Calculated properties

We ran DFT-HSE06 on CaMgScAg3 (I4/mmm, no. 139) and found that its heat of formation is -0.23 eV/atom.

When TiRh2In (Fm-3m, no. 225) is calculated with DFT-HSE06 (remark: without LO-TO splitting), the maximum zone-center phonon frequency (no LO-TO splitting) is 211 cm-1.

When CaMg5As4 (P-3m1, no. 164) is calculated with rSCAN, the heat of formation is -0.95 eV/atom.

We ran DFT-PBEsol on Sr2OIBr (Ima2) (-0.75% biaxial strain in the (100) plane) and found that its lowest q = 0 optical phonon frequency ν_opt (minus sign if imaginary) is 49.00 cm-1, its ε_∞ (isotropic average) is 3.819 and its mean long-wavelength refractive index is 1.954.

We ran PET-OMat-S (machine-learned potential) on ordered Sc0.2Ga0.4Al0.4N (R3m, no. 160) (-1% biaxial strain in the (0001) plane) (remark: without LO-TO splitting) and found that its maximum zone-center phonon frequency (no LO-TO splitting) is 766 cm-1.

We ran DFT-PBEsol on VMnGa (I4mm) (-0.75% uniaxial strain along [001]) and found that its computed E_g is 0.00 eV.

We ran PBEsol+SOC on Th2N2Se (P-3m1) (-2% uniaxial strain along [1-100]) and found that its strain energy per atom is 3.560 meV per atom and its uniaxial stress (+ tensile, − compressive) is -2.843 GPa.

We ran DFT-PBEsol on ordered ZrSi1.5Ge0.5C2 (I-4m2, no. 119) and found that its V/N is 14.3 Å3/atom.

We ran DFT-HSE06 on RbK2WS4 (I-42m, no. 121) and found that its V/N is 30.4 Å3/atom.

We ran MACE-MPA-0 (machine-learned potential) on V4AuGa (Cmmm, no. 65) (remark: without LO-TO splitting) and found that its maximum zone-center phonon frequency (no LO-TO splitting) is 227 cm-1.

We ran DFT-r2SCAN on Pd2Al (Cmc21) (remark: without LO-TO splitting) and found that its maximum zone-center phonon frequency (no LO-TO splitting) is 343 cm-1.

We ran DFT-r2SCAN on Ga2AlN3 (P3m1, no. 156) (+1.5% uniaxial strain along [0001]) and found that its strain averaged over the two transverse directions is -0.238 %.

We ran DFT-r2SCAN on CaV2O6 (C2/m) (+0.5% uniaxial strain along [001]) and found that its static dielectric constant is 11.1. As measured, unstrained CaV2O6 (C2/m) has a static permittivity of 10.2 (powder, microwave dielectric measurement).

When beta′-MoO3 (+1% biaxial strain in the (001) plane) is calculated with DFT-r2SCAN, the static dielectric constant is 187.2. As measured, unstrained MoO3 (Pnma) has a static permittivity of 20 (300 K, average over directions).

We ran BEEF-vdW on In2Se (P-3m1) and found that its V/N is 31.8 Å3/atom.

We ran DFT-PBEsol on ordered Cd0.5Hg0.5Se0.5Te0.5 (Pm, no. 6) (remark: without LO-TO splitting) and found that its maximum zone-center phonon frequency (no LO-TO splitting) is 172 cm-1.